C14 Cr2Ti (space group P63/mmc)
functional: OFR2
isotropic shear modulus: 78.1 GPa
isotropic Young's modulus: 209 GPa
isotropic Poisson's ratio: 0.338
elastic constant C11: 342 GPa
elastic constant C12: 152 GPa
elastic constant C13: 159 GPa

SiB6 (space group Pm-3m)
functional: PBE0
lattice constant a: 4.113 Å
experiment: a = 4.13 Å (diffraction)

La-Os compound LaOs2 (space group P63/mmc)
functional: MS2
lattice constant a: 5.311 Å
lattice constant c: 9.162 Å
experiment: a = 5.419, c = 9.083 Å (MgZn2 type (C14))

PtHg (space group P4/mmm)
functional: LAK
longitudinal speed of sound: 2.89 km/s
transverse speed of sound: 1.22 km/s
Debye temperature: 153 K
experiment: PtHg (phase not stated): Debye temperature = 206 K (from two-phase Hg63Pt37 sample, Mössbauer recoil-free fraction)

La-Ir compound LaIr3 (space group R-3m)
functional: vdW-DF-cx
energy of formation: -0.51 eV/atom

ZrSe3 (space group P21/m)
functional: DFT-r2SCAN
electronic permittivity: 8.57

rutile MnF2
functional: vdW-DF2
bulk modulus: 84 GPa
experiment: bulk modulus = 89.44 GPa (rutile, 293 K, adiabatic, Hill average of single-crystal constants, pulse ultrasonic)

Gd-Pt compound GdPt (space group Pnma)
functional: PBE0
lattice constant a: 7.116 Å
lattice constant b: 4.574 Å
lattice constant c: 5.598 Å
experiment: a = 7.088, b = 4.499, c = 5.591 Å (polycrystal, diffraction, on the paper's own axes)

europium indium phosphide (Eu3In2P4) (space group Pnnm)
functional: DFT-PBEsol
net moment: 2.32 μB/atom

dimorphite (As4S3) (space group Pnma)
functional: optB88-vdW
lattice constant a: 9.081 Å
lattice constant b: 8.016 Å
lattice constant c: 10.301 Å
experiment: a = 9.12, b = 7.99, c = 10.1 Å (diffraction, on the paper's own axes)

MgCs2Ge3Se8 (space group P212121)
functional: DFT-HSE06
computed band gap: 2.64 eV
experiment: band gap = 2.04 eV (orthorhombic)

K3B6O10Cl (space group R3m)
functional: HSE06+D3
computed least direct gap: 7.02 eV

barium yttrium gallium telluride (Ba2YGaTe5) (space group Cmc21)
functional: HSE06, corrected for spin-orbit coupling
computed least direct gap: 0.88 eV
experiment: band gap = 1.08 eV (powder, diffuse reflectance)

aluminum nitride (AlN)
functional: DFT-r2SCAN
lattice constant a: 3.105 Å
lattice constant c: 4.975 Å
experiment: a = 3.11, c = 4.98 Å (bulk)

C15 Rh2Ho
functional: vdW-DF2
volume: 19.1 Å³/atom
experiment: volume = 17.06 Å³/atom (diffraction)

orthorhombic SnCd2O4, structure from r2SCAN relaxation
functional: mBJ
computed band gap: 2.52 eV

sodium antimonide (NaSb) (space group P21/c)
functional: r²SCAN+D3
volume: 28.8 Å³/atom
experiment: volume = 29.80 Å³/atom (diffraction)

D022 Al3V
functional: DFT-r2SCAN
energy of formation: -0.34 eV/atom
experiment: formation enthalpy = -111 kJ/mol (at 298 K, by calorimetry)

Al2MgO4 spinel
functional: PBE+D3
elastic constant C33: 263 GPa
elastic constant C44: 144 GPa
elastic constant C66: 144 GPa
experiment: C44 = 156.6 GPa (spinel, single crystal, 298 K, natural crystal, adiabatic, before heat treatment, rectangular parallelepiped resonance)

barium gadolinium zinc oxide (BaGd2ZnO5) (space group Pnma)
functional: r²SCAN0
lattice constant a: 12.433 Å
lattice constant b: 5.748 Å
lattice constant c: 7.133 Å
experiment: a = 12.497, b = 5.776, c = 7.16 Å (diffraction, on the paper's own axes)

K2WO4 (space group C2/m)
functional: HSEsol
lattice constant a: 12.289 Å
lattice constant b: 6.087 Å
lattice constant c: 7.493 Å
cell angle β: 116.05 degrees
experiment: a = 12.39, b = 6.105, c = 7.56 Å (crystal structure determination, on the paper's own axes)

KYTe2O6 (space group Pnma)
functional: rVV10
computed least direct gap: 2.81 eV

CeRu2Si2 (space group I4/mmm)
functional: rVV10
spin moment of Ce: 0.00 μB

Ba(IO3)2·H2O (space group C2/c)
functional: revPBE
energy of formation: -0.91 eV/atom
experiment: formation enthalpy = -1337 kJ/mol for Ba(IO3)2(H2O) (monoclinic, 298 K)